{"compound": "trigonal HgMg3S2Se2", "space_group": "P3m1", "system": "(11-20) surface, t_film = 8.3 Å", "method": "DFT (LDA)", "electron affinity χ [eV]": 3.9}
{"compound": "monoclinic AlAs8Ga5In2", "space_group": "Cm", "method": "AM05", "remark": "doubtful: it includes the strain energy of another functional's geometry", "ΔE_mix vs. Amm2 InGa3As4 and Amm2 InAl3As4 [meV/atom]": 1.062}
{"compound": "hcp Co", "space_group": "P6_3/mmc", "method": "DFT-PBE", "density of states within about 0.4 eV of the Fermi energy [states/eV per atom]": 0.897, "spin polarisation in the vicinity of the Fermi level [%]": -59.44, "maximum atom-resolved spin moment [μ_B]": 1.620, "lab value": "ordered moment 1.71 μB (powder, for Co)"}
{"compound": "β-CSi", "method": "DFT (LDA)", "atomic volume [Å3/atom]": 10, "lab value": "volume 10.35 Å³/atom (diffraction)"}
{"compound": "cubic AuGaLi2", "space_group": "F-43m", "system": "(110) surface, t_film = 10.9 Å", "method": "WC", "remark": "doubtful: it includes the strain energy of another functional's geometry", "surface energy [J m⁻²]": 0.9}
{"compound": "monoclinic GeN4Si2", "space_group": "P2_1/m", "system": "(010) surface, t_film = 7.4 Å", "method": "PBE0@PBE", "ionization potential [eV]": 7.1}
{"compound": "baddeleyite (O2Zr)", "system": "(001) surface, t_film = 10.6 Å", "method": "DFT-PBEsol", "electron affinity χ [eV]": 3.5, "lab value": "O2Zr (phase not stated): electron affinity 2.07 eV"}
{"compound": "tetragonal Al4Ba", "space_group": "I4/mmm", "system": "neutral missing Al atom (5-fold site), Al-rich chemical potentials, 25 atoms per supercell, biaxial ε∥ = +1.5% in (001)", "method": "SCAN", "remark": "doubtful: it includes the strain energy of another functional's geometry", "defect formation enthalpy ΔHf [eV]": 1.4}